{"compound": "Bi₂PS", "space_group": "R3̄m", "method": "r2SCAN meta-GGA", "density of electronic states g(E) within roughly 0.2 eV on either side of the Fermi level [states/eV per atom]": 0.444, "average Fermi velocity [10⁵ m/s]": 8.880}
{"compound": "Mg₂AsPSe₆", "space_group": "R3", "method": "r2SCAN+rVV10", "volume per atom [Å3/atom]": 24.3}
{"compound": "ZrHfCa₂Ge₂O₁₀", "space_group": "P1̄", "method": "HSE06 hybrid DFT", "remark": "doubtful: the cells may differ in a second way, such as a distortion that only some of them made, so their differences needn't come from the stated change", "volume per atom [Å3/atom]": 13.3}
{"compound": "W3Fe5", "space_group": "P4/mmm", "method": "AM05+SOC", "density of electronic states g(E) within roughly 0.2 eV on either side of the Fermi level [states/eV per atom]": 0.817, "maximum spin magnetic moment on a single atom [μB]": 2.068, "largest magnitude of the atomic orbital moment μ_L [μB]": 0.105}
{"compound": "AgPtHf₄", "space_group": "P4/mmm", "method": "rMS-RPBEl", "volume per atom [Å3/atom]": 19.7}
{"compound": "In₂NiZr₃", "space_group": "P3̄m1", "method": "PET-OMat-S (machine-learned potential)", "remark": "without LO-TO splitting", "highest Γ-point phonon frequency [cm⁻¹]": 214}
{"compound": "ScCsS₂", "space_group": "P6₃/mmc", "system": "-1.5% uniaxial strain along [1-100]", "method": "HSE06 hybrid DFT", "calculated direct band gap [eV]": 3.508, "E_strained − E_unstrained [meV per atom]": 1.421, "uniaxial stress σ (positive in tension) [GPa]": -1.178}
{"compound": "Al₃Ni₂Rh", "space_group": "P3̄m1", "method": "r2SCAN meta-GGA", "electrical resistivity at 300 K [μΩ-cm]": 10.7}
{"compound": "chalcopyrite AlAgSe₂", "system": "+1% uniaxial strain along [001]", "method": "HSE06 hybrid DFT", "calculated direct band gap [eV]": 2.318, "E_strained − E_unstrained [meV per atom]": 0.226, "uniaxial stress σ (positive in tension) [GPa]": 0.314, "expt.": "unstrained AlAgSe2 (I-42d): band gap 2.55 eV"}
{"compound": "In₃Ga₂As₄Bi", "space_group": "R3m", "method": "DFT (PBEsol)", "remark": "without LO-TO splitting", "highest Γ-point phonon frequency [cm⁻¹]": 239}
{"compound": "CoN", "space_group": "F-43m", "system": "-4.5% uniaxial strain along [110]", "method": "DFT (PBEsol)", "density of electronic states g(E) within roughly 0.2 eV on either side of the Fermi level [states/eV per atom]": 0.694, "average Fermi velocity [10⁵ m/s]": 4.972, "E_strained − E_unstrained [meV per atom]": 10.13, "uniaxial stress σ (positive in tension) [GPa]": -7.691}
{"compound": "SnGeBi₂Te₅", "space_group": "R3m", "system": "+0.8% uniaxial strain along [1-100]", "method": "rVV10", "remark": "without LO-TO splitting", "highest Γ-point phonon frequency [cm⁻¹]": 160}
{"compound": "PdFe₄Cr", "space_group": "F4̄3m", "method": "r2SCAN meta-GGA", "total magnetic moment per atom [μB/atom]": 2.54}
{"compound": "ZnS", "space_group": "R3m", "system": "+4.5% biaxial strain in the (0001) plane", "method": "Stillinger-Weber (force field)", "E_strained − E_unstrained [meV per atom]": 25.68, "avg. in-plane stress (+ = tension) [GPa]": 5.174}
{"compound": "Be₂MgS₃", "space_group": "Cc", "method": "PET-OMAD-S (machine-learned potential)", "volume per atom [Å3/atom]": 16.6}
{"compound": "HfPbSe₃", "space_group": "P1̄", "method": "optPBE-vdW", "remark": "doubtful: the gap is so narrow that the bands may be inverted", "m_h* (harmonic average over directions) [m₀]": 0.545}
{"compound": "CrMo₂S₂Se₄", "space_group": "P3m1", "system": "-3% biaxial strain in the (0001) plane", "method": "HSEsol", "remark": "not the ground state; doubtful", "calculated direct band gap [eV]": 0.167}
{"compound": "NbTa₂Se₆H₃", "space_group": "Cm", "method": "DD-r2SCANH", "calculated bandgap energy [eV]": 2.36}
{"compound": "ScHfTaO6", "space_group": "P42nm", "system": "+1.5% uniaxial strain along [100]", "method": "r2SCAN meta-GGA", "E_strained − E_unstrained [meV per atom]": 1.215, "uniaxial stress σ (positive in tension) [GPa]": 2.180}
{"compound": "Re3Si4", "space_group": "I4/mmm", "system": "at 8 GPa", "method": "r2SCAN meta-GGA", "remark": "without LO-TO splitting", "highest Γ-point phonon frequency [cm⁻¹]": 456}
{"compound": "VSn3S5Se3", "space_group": "Pm", "method": "HSE06 hybrid DFT", "remark": "doubtful: it includes the strain energy of another functional's geometry", "enthalpy of formation [eV atom⁻¹]": -0.46}
{"compound": "Ni₄Co₄AsP₃", "space_group": "I4mm", "system": "at 5 GPa", "method": "r2SCAN meta-GGA", "remark": "without LO-TO splitting", "highest Γ-point phonon frequency [cm⁻¹]": 487}
{"compound": "Ga₂MgSe₂STe", "space_group": "P1", "method": "PBEsol+D3(BJ)", "remark": "doubtful: it includes the strain energy of another functional's geometry", "alloy formation enthalpy from the P1 parent compounds MgGa₂Se₃Te and MgGa₂S₃Te [meV per atom]": 2.908}
{"compound": "Y₃LaBa₃O₉", "space_group": "R3", "method": "DFT-LDA", "calculated direct band gap [eV]": 3.566}